First-principles data

Compound	Symmetry	System	Theory	Remark	Result	observed
Al2TeSe	-	neutral Te-site vacancy (V_Te) in a sheet, 36-atom cell	PBE	doubtful	ionization potential 5.30 eV	-
Ca3MgF8	#221	-	r2SCAN	doubtful: the cell and its end members may not have kept one structure	energy of mixing from CaF2 and MgF2 in the Fm-3m structure 36.26 meV/atom	-
(010)-oriented CrPd3Co2O6 surface	#12	12.8 Å film	PBEsol	-	mean distance to the nearest neighbour 1.904 Å; distance between the film's outermost nuclei 11.34 Å; shortest distance between two atoms 1.818 Å	-
In2SeS	#186	-	LDA	-	hole mass (harmonic mean over directions) 0.135 m_e	-
(11-20)-oriented In2NAs surface	#156	3.9 Å film	PBE	-	surface energy 0.20 J/m²	-
Cr2Si2Te5S	-	2D sheet	PBE	doubtful	ionization potential 5.18 eV	-
HfPtSe3Te	#6	-	r²SCAN+rVV10	-	volume 24.9 Å³ per atom	-
In2PSb	-	(11-20)-oriented film, about 8 Å thick (on the ordered crystal's own axes), with As for the outermost P	PBE	-	work function 4.47 eV	-
(100)-oriented KLaTi2O6 surface	#121	5.5 Å film	LDA	-	electron affinity 2.28 eV	-
wurtzite ZnSe	P63mc	-	PBE	-	volume 23.5 Å³ per atom	volume 22.39 Å³/atom (diffraction)
In4Ga3AlN8	#8	neutral N-site vacancy (V_N) (site 2 of 8), 32-atom cell	HSE06	-	calculated widest gap near the Fermi level 1.692 eV; net spin moment of the cell 1 μB; largest spin moment on one atom 0.070 μB	-
(100)-oriented TiW surface	#11	10.9 Å film	PBE	-	mean distance to the nearest neighbour 2.654 Å; distance between the film's outermost nuclei 9.978 Å; shortest distance between two atoms 2.581 Å	-